compound	space group	case	functional	computed E_g (direct) [eV]	observed
V2O5	P-3m1	no spin	r2SCAN meta-GGA	2.26	V2O5 (Pmmn): smallest direct gap = 2.3 eV (powder, diffuse reflectance)